Simulation summary

formula  space group  method  volume [A^3/atom]  expt.
Sc2InAl3N6  P31m  PET-OMat-S (machine-learned potential)  13  -
hexagonal La2O3  P-3m1  MACE-MPA-0 (machine-learned potential)  17  La2O3 (Ia-3): volume 18.62 Å³/atom (diffraction)